We ran GGA-PBEsol on full-Heusler LuNi2Sn and found that its unit cell dimension a is 6.307 Å. Experiment gives LuNi2Sn (Fm-3m) a = 6.345 Å (diffraction). When wurtzite GaN with 16.7% In on the cation sublattice ((0001) film at -1% biaxial strain, one quasi-random Ga40In8N48 cell) is calculated with r²SCAN (remark: not checked against measurements), the a-axis length is 3.212 Å and the unit-cell parameter c is 5.300 Å. We ran GGA-PBEsol on Zr-substituted Al0.75Sc0.25N in the rocksalt structure (cation-site occupancy: 6.25% Zr, 2.08% compensating vacancies) (stress-free, one quasi-random Al32Sc12Zr3N48 cell) (remark: not checked against measurements) and found that its a-axis length is 4.216 Å. When wurtzite GaN with 16.7% Y on the cation sublattice (stress-free, one quasi-random Ga40Y8N48 cell) is calculated with LDA (remark: not checked against measurements), the a-axis length is 3.257 Å and the unit-cell parameter c is 5.204 Å. We ran HSE on ZrO2 (polar orthorhombic Pca2₁) doped with Yb on 6.25% of the cation sublattice and charge-balanced by vacancies on 1.56% of O sites (stress-free, one quasi-random Zr30Yb2O63 cell) (remark: not checked against measurements) and found that its a-axis length is 5.275 Å, its unit-cell edge b is 5.070 Å and its unit-cell parameter c is 5.108 Å. When polar orthorhombic (Pca21) ZrO2 with Ba on 9.38% of the cation sites and compensating vacancies on 4.69% of the O sites (stress-free, one quasi-random Zr29Ba3O61 cell) is calculated with r²SCAN (remark: not checked against measurements; the polar phase is strongly distorted), the a-axis length is 5.314 Å, the unit-cell edge b is 5.138 Å and the unit-cell parameter c is 5.198 Å. We ran LDA on polar orthorhombic (Pca21) Hf0.5Zr0.5O2 with Y on 6.25% of the cation sites and compensating vacancies on 1.56% of the O sites ((001) film at +2% biaxial strain, one quasi-random Hf15Zr15Y2O63 cell) (remark: not checked against measurements) and found that its a-axis length is 5.311 Å, its unit-cell edge b is 5.112 Å and its unit-cell parameter c is 4.975 Å. When anatase TiO2 ((100) film at 0% biaxial strain, space group I41/amd, the ideal anatase cell's axes) is calculated with LDA (remark: not checked against measurements), the unit-cell dimension a is 3.742 Å, the cell parameter along the b axis is 3.742 Å, the c-axis length is 9.461 Å and the V_f.u. is 33.13 Å³. When anatase-phase TiO2 ((001) film clamped to the lattice of SrRuO3, space group P41212, the ideal anatase cell's axes a ≤ b) is calculated with LDA (remark: not checked against measurements), the unit-cell dimension a is 3.864 Å, the cell parameter along the b axis is 3.864 Å, the c-axis length is 9.049 Å and the V_f.u. is 33.78 Å³. We ran r²SCAN on tetragonal ZrNi2Si2 [I4/mmm] and found that its unit cell dimension a is 3.749 Å and its c-axis length is 9.648 Å. As measured, it has a = 3.75, c = 9.68 Å (diffraction). We ran LDA on wurtzite AlN with Sc on 16.7% of the cation sites ((0001) film at +1% biaxial strain, one quasi-random Al40Sc8N48 cell) (remark: not checked against measurements) and found that its a-axis length is 3.194 Å and its unit-cell parameter c is 4.901 Å. We ran r2SCAN+rVV10 on wurtzite GaN with 25% Sc on the cation sublattice ((0001) film at +1% biaxial strain, one quasi-random Ga36Sc12N48 cell) (remark: not checked against measurements) and found that its a-axis length is 3.300 Å and its unit-cell parameter c is 5.145 Å. When wurtzite GaN with Hf on 6.25% of the cation sites and compensating vacancies on 2.08% of the cation sites (stress-free, one quasi-random Ga44Hf3N48 cell) is calculated with LDA (remark: not checked against measurements), the a-axis length is 3.180 Å and the unit-cell parameter c is 5.154 Å. When Hf-substituted GaN in the rocksalt structure (cation-site occupancy: 18.8% Hf, 6.25% compensating vacancies) (stress-free, one quasi-random Ga36Hf9N48 cell) is calculated with LDA (remark: not checked against measurements), the a-axis length is 4.276 Å. When KHg2-type SrAl2 (axes a < c < b) is calculated with r²SCAN, the unit cell dimension a is 4.803 Å, the unit-cell edge length b is 7.926 Å and the c-axis length is 7.915 Å. In experiments on it, a = 4.801, b = 7.905, c = 7.974 Å (diffraction, on the paper's own axes). We ran LDA on layered hexagonal AlN co-doped with 8.33 cat% Zn and 8.33 cat% Si, held flat (clamped to the wurtzite phase's (0001) plane at -2% biaxial strain, one quasi-random Al40Zn4Si4N48 cell) (remark: not checked against measurements) and found that its a-axis length is 3.022 Å and its unit-cell parameter c is 4.570 Å. When Al/V co-substituted anatase TiO2 with 1 Al and 1 V on the Ti sublattice per 16 f.u. (lowest arrangement found, stress-free, space group P1, the ideal anatase cell's axes a ≤ b) is calculated with GGA-PBEsol (remark: not checked against measurements), the unit-cell dimension a is 3.756 Å, the cell parameter along the b axis is 3.769 Å, the c-axis length is 9.489 Å, the V_f.u. is 33.58 Å³ and the max. cell-angle deviation from 90° is 0.2 deg. When wurtzite Al0.67Sc0.33N with In on 8.33% of the cation sites (stress-free, one quasi-random Al28Sc16In4N48 cell) is calculated with HSE (remark: not checked against measurements), the a-axis length is 3.293 Å and the unit-cell parameter c is 5.074 Å. We ran r²SCAN on Hf0.5Zr0.5O2 (polar orthorhombic Pca2₁) doped with Ba on 3.12% of the cation sublattice and charge-balanced by vacancies on 1.56% of O sites ((111) film at +3% biaxial strain, one quasi-random Zr16Hf15BaO63 cell) (remark: not checked against measurements) and found that its a-axis length is 5.364 Å, its unit-cell edge b is 5.123 Å and its unit-cell parameter c is 5.152 Å. When wurtzite Al0.67Sc0.33N with 8.33% B on the cation sublattice ((0001) film at 0% biaxial strain, one quasi-random Al28Sc16B4N48 cell) is calculated with r²SCAN (remark: not checked against measurements), the a-axis length is 3.247 Å and the unit-cell parameter c is 4.941 Å. When polar orthorhombic (Pca21) Hf0.5Zr0.5O2 with Ce on 6.25% of the cation sites ((001) film at +1% biaxial strain, one quasi-random Hf15Zr15Ce2O64 cell) is calculated with GGA-PBEsol (remark: not checked against measurements), the a-axis length is 5.313 Å, the unit-cell edge b is 5.112 Å and the unit-cell parameter c is 5.051 Å. When orthorhombic SrPb [Cmcm] (axes c < a < b) is calculated with RPBE, the unit cell dimension a is 5.200 Å, the unit-cell edge length b is 12.613 Å and the c-axis length is 4.777 Å. In experiments on SrPb (Cmcm), a = 5.018, b = 12.23, c = 4.648 Å (on the paper's own axes). When cubic Si [Fd-3m] (under a constant hydrostatic pressure of 8 GPa) is calculated with RPBE, the unit cell dimension a is 5.355 Å. We ran HSE on Hf0.5Zr0.5O2:Ge (polar orthorhombic, Pca2_1) with Ge on 6.25% of cation sites and 1.56% of O sites vacant, the vacancies uncompensated (stress-free, one quasi-random Hf15Zr15Ge2O63 cell) (remark: not checked against measurements) and found that its a-axis length is 5.277 Å, its unit-cell edge b is 5.031 Å and its unit-cell parameter c is 5.078 Å.